Computed values

tetragonal La2MgO2 (I4/mmm); PBEsol (remark: doubtful); 300 K lattice-scattering resistivity in the basal plane: 82.01 micro-ohm cm; conduction-electron mean free path at 300 K: 3.189 nm
tetragonal GePd2 (I4/mmm); PBEsol; 300 K lattice-scattering resistivity in the basal plane: 8.490 micro-ohm cm; phonon-limited resistivity along the c axis at 300 K: 5.022 micro-ohm cm; electron-phonon coupling strength λ: 0.260; conduction-electron mean free path at 300 K: 19.56 nm
Zr6GaZn (P-6m2); r2SCAN (remark: doubtful); 300 K lattice-scattering resistivity in the basal plane: 117.5 micro-ohm cm; phonon-limited resistivity along the c axis at 300 K: 147.6 micro-ohm cm; electron-phonon coupling strength λ: 0.846; conduction-electron mean free path at 300 K: 1.385 nm
tetragonal SbScTe (P4/nmm), on the lattice of ScSbSe; PBEsol; 300 K lattice-scattering resistivity in the basal plane: 9.117 micro-ohm cm; phonon-limited resistivity along the c axis at 300 K: 47.14 micro-ohm cm; electron-phonon coupling strength λ: 0.277; conduction-electron mean free path at 300 K: 13.32 nm
trigonal In2Mg3Pd4 (P-3m1), on the lattice of Mg3Pd4Al2; PBEsol; 300 K lattice-scattering resistivity in the basal plane: 7.032 micro-ohm cm; phonon-limited resistivity along the c axis at 300 K: 13.40 micro-ohm cm; electron-phonon coupling strength λ: 0.345; conduction-electron mean free path at 300 K: 13.95 nm
hexagonal ReRh3 (P6_3/mmc); PBEsol; 300 K lattice-scattering resistivity in the basal plane: 26.10 micro-ohm cm; phonon-limited resistivity along the c axis at 300 K: 39.20 micro-ohm cm; electron-phonon coupling strength λ: 0.434; conduction-electron mean free path at 300 K: 4.044 nm
hexagonal GeN2Ti3 (P6_3/mmc); r2SCAN; 300 K lattice-scattering resistivity in the basal plane: 40.67 micro-ohm cm; phonon-limited resistivity along the c axis at 300 K: 48.17 micro-ohm cm; electron-phonon coupling strength λ: 0.535; conduction-electron mean free path at 300 K: 3.733 nm
TaNb2Mo5 (I4/mmm), on the lattice of TaW2Mo5; PBEsol; 300 K lattice-scattering resistivity in the basal plane: 4.048 micro-ohm cm; phonon-limited resistivity along the c axis at 300 K: 4.074 micro-ohm cm; electron-phonon coupling strength λ: 0.254; conduction-electron mean free path at 300 K: 18.53 nm
NbPtGe (P63mc); PBEsol (remark: doubtful); 300 K lattice-scattering resistivity in the basal plane: 142.3 micro-ohm cm; phonon-limited resistivity along the c axis at 300 K: 128.0 micro-ohm cm; electron-phonon coupling strength λ: 1.516; conduction-electron mean free path at 300 K: 1.262 nm [measured: NbPtGe (Pnma): resistivity = 195 μΩ cm (polycrystal, 300 K, four-probe)]
tetragonal Ag5ScSi (P4/mmm), on the lattice of ScPt5Si; r2SCAN; 300 K lattice-scattering resistivity in the basal plane: 11.01 micro-ohm cm; phonon-limited resistivity along the c axis at 300 K: 14.74 micro-ohm cm; electron-phonon coupling strength λ: 0.372; conduction-electron mean free path at 300 K: 7.931 nm
NiAs-type CuSn; r2SCAN; 300 K lattice-scattering resistivity in the basal plane: 5.436 micro-ohm cm; phonon-limited resistivity along the c axis at 300 K: 7.248 micro-ohm cm; electron-phonon coupling strength λ: 0.349; conduction-electron mean free path at 300 K: 16.19 nm
BaRhCu2 (R3m); r2SCAN; 300 K lattice-scattering resistivity in the basal plane: 8.972 micro-ohm cm; phonon-limited resistivity along the c axis at 300 K: 52.30 micro-ohm cm; electron-phonon coupling strength λ: 0.210; conduction-electron mean free path at 300 K: 13.26 nm
tetragonal C2NbTi (P4/mmm), on the lattice of ZrTiC2; PBEsol; 300 K lattice-scattering resistivity in the basal plane: 25.85 micro-ohm cm; phonon-limited resistivity along the c axis at 300 K: 22.80 micro-ohm cm; electron-phonon coupling strength λ: 0.646; conduction-electron mean free path at 300 K: 4.270 nm
rhombohedral Ti2W5 (R-3m); r2SCAN; 300 K lattice-scattering resistivity in the basal plane: 12.53 micro-ohm cm; phonon-limited resistivity along the c axis at 300 K: 13.63 micro-ohm cm; electron-phonon coupling strength λ: 0.366; conduction-electron mean free path at 300 K: 7.186 nm
tetragonal NiRhTaZn (I-4m2); PBEsol (remark: doubtful); 300 K lattice-scattering resistivity in the basal plane: 38.78 micro-ohm cm; phonon-limited resistivity along the c axis at 300 K: 70.94 micro-ohm cm; electron-phonon coupling strength λ: 0.163; conduction-electron mean free path at 300 K: 24.90 nm
hexagonal AlC2SnTi4 (P-6m2); r2SCAN; 300 K lattice-scattering resistivity in the basal plane: 12.15 micro-ohm cm; phonon-limited resistivity along the c axis at 300 K: 29.76 micro-ohm cm; electron-phonon coupling strength λ: 0.209; conduction-electron mean free path at 300 K: 11.52 nm